| crystal | space group | case | method | remark | result | measured |
|---|---|---|---|---|---|---|
| ThPo | No. 221 | - | r²SCAN | - | ρ(300 K) 10.0 μΩ·cm | - |
| TlInBr₂ | No. 59 | - | DD-RSH-CAM with spin-orbit coupling | - | theoretical energy band gap 2.41 eV | - |
| CuInGeSe₄ | No. 82 | - | r²SCAN | - | r2SCAN electronic dielectric constant 9.18 | - |
| TbB3O6 | C2/c | - | r2SCAN+rVV10 | without LO-TO splitting | top zone-centre optical mode 1466 1/cm | - |
| YAl₂Ge₂ | No. 164 | - | r²SCAN | - | formation energy from the elements -0.49 eV per atom | - |
| YThSb₂Te₂ | No. 99 | - | r2SCAN+rVV10 | - | bandwidth of hyperbolic dispersion 0.92 eV; CIELAB chroma 8; CIE L* 66; CIELAB red–green component 2; b* (yellowness/blueness) -8; minimum plasma energy over polarizations 0.78 eV | - |
| KBC₄N₄ | No. 88 | - | r2SCAN+rVV10 | - | min. optical phonon freq. 90 1/cm; highest zone-centre phonon wavenumber with the longitudinal-optical (LO) correction 2299 1/cm; total hyperbolic bandwidth 70 1/cm; wavenumber of the lowest infrared-active vibration 114 1/cm | - |
| YIn(AsO₄)₂ | No. 119 | - | HSE | - | formation energy from the elements -1.95 eV per atom | - |
| Tl3VO4 | P63 | - | HSE | - | theoretical lowest direct bandgap 3.85 eV | - |
| NbO₂Br | No. 40 | - | vdW-DF-cx | - | volume per atom 17.4 Å^3/atom | - |
| Li4BN2(N3) | C2/m | - | r²SCAN | - | theoretical lowest direct bandgap 2.97 eV | - |
| rosiaite-type SrSb₂O₆ | - | - | HSE | - | theoretical energy band gap 4.91 eV | band gap = 5.0 eV (powder, optical) |
| Na2Li4S3 | I4/mmm | - | HSE | - | theoretical energy band gap 4.45 eV | - |
| AcRuH₃ | No. 221 | - | r²SCAN | the magnetic order is undecided | maximum atomic magnetic moment μ_max 0.13 μ_B; μ_0M_s 0.05 T; magnitude of the spin polarization at the Fermi level 7 %; energy change from FM to the most stable non-FM ordering 2 meV per magnetic atom | - |
| GeS | P213 | - | r2SCAN+rVV10 | - | formation energy from the elements -0.23 eV per atom | GeS (orthorhombic, Pnma): formation enthalpy = -69 kJ/mol, or -0.358 eV/atom |
| Y₂₀Al₁₉B₁₈ | No. 164 | - | r²SCAN | - | formation energy from the elements -0.56 eV per atom | - |
| YTeSe | No. 71 | - | r2SCAN+rVV10 | - | density 5.93 g/cm^3; E_hull (compound itself excluded from the hull) 28 meV/atom; cohesive energy 4.85 eV per atom; N(EF) 0.17 per eV per atom | - |
| AgCd₂AlTe₄ | No. 121 | - | r2SCAN+rVV10 | - | hole effective mass in the heaviest direction 0.76 m_e; energy separation between the highest and second-highest valence bands at the VBM k-point 0.10 eV; minimum CB to CB+1 separation ΔE_min around the CBM 1.08 eV; minimum energy spacing between the highest and second-highest valence bands near the band edge 0.04 eV; splitting between the spin-up and spin-down conduction band minima 0.00 eV; splitting between the spin-up and spin-down valence band maxima 0.00 eV | - |
| ZrCl₂ | No. 194 | - | r²SCAN | - | r2SCAN electronic dielectric constant 8.98 | - |
| MoP₃ | No. 62 | - | r²SCAN | - | density 4.85 g/cm^3; E_hull (compound itself excluded from the hull) 114 meV/atom; cohesive energy 4.29 eV per atom; N(EF) 0.40 per eV per atom | - |
| CsPd₅BiS₂ | No. 123 | wavelength: 633, thickness: 10 | r2SCAN+rVV10, for the best-conducting or the mean polarisation | - | lowest plasmon energy for the electric field along the most conductive direction or averaged over directions 10.47 eV | - |
| half-Heusler MgNiSb | F-43m | wavelength: 633, thickness: 200 | PBEsol, from the optical spectrum | - | plasma frequency of the Drude term 5.90 eV | - |
| RbYSe₂ | No. 166 | - | r2SCAN+rVV10 | - | min. optical phonon freq. 76 1/cm; highest zone-centre phonon wavenumber with the longitudinal-optical (LO) correction 234 1/cm; total hyperbolic bandwidth 95 1/cm | - |
| spinel CuRh₂S₄ | No. 227 | - | r2SCAN with the coupling to phonons | - | γ (r2SCAN) 19.78 mJ/(mol K²) | - |